Computed values

At the EV93 level, ordered In0.8Ga0.2Sb (space group R-3m) (at 3 GPa) shows a calculated E_gap of 0.00 eV. In experiments on In0.8Ga0.2Sb (alloy, F-43m) at ambient pressure, the band gap is 0.23 eV (polycrystal, 300 K, electrical and optical).
According to r²SCAN, Ca2CrSbO6 (space group C2/m) (spins parallel) has a calculated E_gap of 1.72 eV.
At the optB86b-vdW level, C28H15N5 (space group P-1) (at 1 GPa) shows a calculated E_gap of 0.00 eV.
At the LDA level, AuHg2GaS4 (space group I-42m) shows a calculated E_gap of 0.00 eV.
At the GGA-PBEsol level, ordered PdIrSi0.75Ge0.25 (space group I4mm) shows a calculated E_gap of 0.00 eV.
According to rSCAN, orthorhombic BaSi2 (space group Pnma) (at 8 GPa) has a calculated E_gap of 0.63 eV. Experiment gives BaSi2 (orthorhombic BaSi2 type, Pnma) at ambient pressure a band gap of 1.3 eV (300 K, indirect).
At the GW (G0W0@HSE06) level, N (elemental nitrogen) (space group Cmcm) (at 4.5 GPa) shows a calculated E_gap of 12.40 eV. As measured, N2 (Pa-3) has an optical gap of 8.5 eV (film, 6 K, VUV absorption).
According to r²SCAN, Sc8BiSbTe6 (space group Fmm2) (-1% uniaxial strain along [010]) has a calculated E_gap of 0.00 eV.
According to PBEsol+DMFT, CoFe3Ni4 (space group P4/mmm) has a calculated E_gap of 0.00 eV.
At the LDA level, C9H7As3 (space group P-1) shows a calculated E_gap of 0.85 eV.
At the GGA-PBEsol level, Nb5Au2 (space group I4/mmm) shows a calculated E_gap of 0.00 eV.
According to revTPSS, NaCrS2 (sodium thiochromite) (space group P-3m1) has a calculated E_gap of 1.36 eV.
According to mBEEF, PdCu (space group P4/mmm) (on the lattice of AuCu) has a calculated E_gap of 0.00 eV. Measurements on unstrained PdCu (Pm-3m) find a band gap of 0 eV (metallic, no gap).
According to HSE03, Mg2AgO6Br (space group R3) has a calculated E_gap of 0.00 eV.
At the HSE06+D3 level, cinnabar-type mercury monoxide shows a calculated E_gap of 2.68 eV. When HgO (Pnma) is measured, the band gap is 1.9 eV (powder).
At the GW (G0W0@HSE06) level, ordered SnPbS0.5Se1.5 (space group P3m1) (at 1.5 GPa) shows a calculated E_gap of 1.16 eV.
According to LDA, In6N2P3As (space group P3m1) has a calculated E_gap of 0.00 eV.
At the HSE06+D3 level, HfSnS2Se2 (space group P-3m1) shows a calculated E_gap of 1.48 eV.
According to HISS, Lu2Co3NiSi4 (space group Ibam) (Ibam order with 50% unlike pairs) has a calculated E_gap of 0.00 eV.
According to GLLB-SC, CaInAlSe4 (space group I-4) (-1% biaxial strain in the (100) plane) has a calculated E_gap of 4.26 eV.
According to r²SCAN, AgCu2I4 (space group P-42m) (+2% biaxial strain in the (110) plane) has a calculated E_gap of 0.00 eV.
At the r2SCAN-L level, ferroelectric lithium metaniobate (space group R3c) (+4.5% shear strain between [0001] and [11-20]) shows a calculated E_gap of 3.62 eV. In experiments on unstrained LiNbO3 (R3c), the optical gap is 3.8 eV (optical absorption).
At the GGA-PBEsol level, Au3AlSbP (space group P21/m) shows a calculated E_gap of 0.00 eV.
According to rSCAN, PbZrO3 (lead(II) zirconate) (space group P4mm) has a calculated E_gap of 2.55 eV.
According to HSE, ordered Sc3Te0.5Se0.5 (space group Amm2) (+2% biaxial strain in the (001) plane) has a calculated E_gap of 0.00 eV.
According to HSE, UNi2In (space group Fm-3m) (+3.6% biaxial strain in the (001) plane) has a calculated E_gap of 0.00 eV. Experiment gives unstrained UNi2In (MnCu2Al type, Fm-3m) a band gap of 0 eV (a metal, no gap).
According to HSE, a sheet of InSiTe3 has a calculated E_gap of 1.48 eV.
According to LDA, Na3GaI4 (space group I4/mmm) has a calculated E_gap of 2.08 eV.
According to HSE, Cr4GeC2As (space group P-6m2) has a calculated E_gap of 0.00 eV.
According to vdW-DF3-opt2, NbO2 (space group I41/amd) has a calculated E_gap of 0.00 eV. When NbO2 (I41/a) is measured, the band gap is 0.88 eV.
According to rVV10, C8H2Cl4O4 (space group C2/m) has a calculated E_gap of 3.36 eV.
At the r2SCANh level, RbGdS2 (space group P63/mmc) shows a calculated E_gap of 2.99 eV. Experimentally, RbGdS2 (R-3m) has an optical gap of 3.86 eV (at room temperature, from photoluminescence excitation spectra, on an Eu-doped single crystal).